Calculated properties

At the PBE level, vanadium dioxide(B) (space group No. 12) shows an atomic volume of 11.4 Å^3/atom. In experiments on VO2 (C2/m), the volume is 11.42 Å³/atom (diffraction).
At the PBEsol level, gupeiite (triiron silicide) shows a DOS near E_F (about ±0.2 eV) of 0.755 states/eV per atom, an avg. Fermi velocity v_F of 2.629 10⁵ m/s, a degree of spin polarisation around E_F of -16.02 % and a largest atomic spin magnetic moment of 2.523 μB. Measurements on it find an ordered moment of 1.35 μB (DO3 ordered, for Fe, polarized neutron diffraction).
At the LDA level, a (112̄0) slab of CdHgSSe (space group No. 156) (4.2-Å-thick slab) shows an electron affinity of 4.15 eV.
According to PBEsol, Sb_Mo in a sheet of TaMoS₄ (doped with 25% antimony) has a work function φ of 5.83 eV.
At the MACE-MPA-0 (machine-learned potential) level, CoIrPdNi₅Si₈ (space group No. 6) shows a Voigt–Reuss–Hill shear modulus of 71.84 GPa, a Young's modulus (Voigt–Reuss–Hill average) of 188.1 GPa, a maximum zone-centre phonon frequency ω_max of the modelled cell of 392.0 cm⁻¹, a CoPd₂Ni₅Si₈–CoIr₂Ni₅Si₈ mixing energy (Pm endmembers as reference) of -3.580 meV atom⁻¹, a ν (Hill average) of 0.309 and a speed of sound (longitudinal, polycrystalline) of 6.022 km/s.
According to MACE-MPA-0 (machine-learned potential), L12-ordered AgAu₃ has an atomic volume of 18.0 Å^3/atom.
At the LDA level, the (100) surface of In2Al3As5 (space group Imm2) (4.1 Å film) shows an electron affinity of 3.77 eV.
According to LDA, a neutral Mg vacancy (8-fold site) in Li4Mg3Cd (space group R-3m) (32-atom cell) has an average displacement of first-nearest-neighbor atoms away from the defect site of -0.149 Å and a largest host-atom relaxation distance of 0.169 Å.
According to LDA, Pb_In in ordered In₀.₅Al₀.₅Sb (space group No. 160) (1 of 7 replaced) has a computed energy gap between occupied and unoccupied states of 0.000 eV.
According to LDA, I_Se (next to 3 W) in TaWS₂Se₂ (space group No. 156) (1 of 8 replaced) (remark: doubtful: the average over energy may be far from the value at the Fermi level itself, and can even change the other way) has a DOS near E_F (about ±0.4 eV) of 0.344 states/eV per atom.
At the PBE level, a (112̄0) slab of PdCoO₂ delafossite (5.6-Å-thick slab) shows a work function φ of 4.59 eV. When PdCoO2 (R-3m) is measured, the work function is 7.8 eV (single crystal, (0001) face, scanning tunnelling microscopy).
At the PBE level, Pd₃Sb₂Se₂ (space group No. 12) shows a mass density of 7.958 g/cm³, a mean NN distance of 2.576 Å, a cell parameter a of 11.79 Å, a cell parameter along the b axis of 8.394 Å, a lattice constant c of 8.345 Å and a conventional-cell β of 133.3 degrees.